DD-RSH-CAM predicts that KH2PO3S (Cm) has a calculated Eg of 8.2 eV. G0W0 with spin-orbit coupling predicts that Tl3AsS3 (R3m, No. 160) has a calculated Eg of 1.8 eV. DD-RSH-CAM with spin-orbit coupling predicts that CuCd2GaTe4 (I-42m, No. 121) has a calculated Eg of 1.4 eV. HSE06 predicts that MgMnTe2 (P-4m2, No. 115) has a calculated Eg of 3.2 eV. HSE06 gives Ca2BiF (Cmcm, No. 63) a calculated Eg of 1.0 eV. HSE06 gives Sr6ScAl(BO3)6 (R-3, No. 148) a calculated Eg of 6.9 eV. HSE06 predicts that CaSnO3 (R-3, No. 148) has a calculated Eg of 4.6 eV. As measured, it has a band gap of 4.4 eV (powder, optical absorption). an optimally tuned hybrid with spin-orbit coupling predicts that Hf2ZrGeO8 (I-42m) has a calculated Eg of 6.7 eV. HSE06 gives Al2V4O9 (P-3c1, No. 165) a calculated Eg of 2.3 eV. HSE06 gives BaZnBe2O4 (P-62c, No. 190) a calculated Eg of 4.4 eV. HSE06 gives vacancy-ordered double perovskite Cs2TiCl6 a calculated Eg of 3.6 eV. Experimentally, Cs2TiCl6 (Fm-3m) has an optical gap of 2.54 eV (film, optical absorption onset). HSE06 gives ZrGeTe3 (Pnma, No. 62) a calculated Eg of 0.4 eV.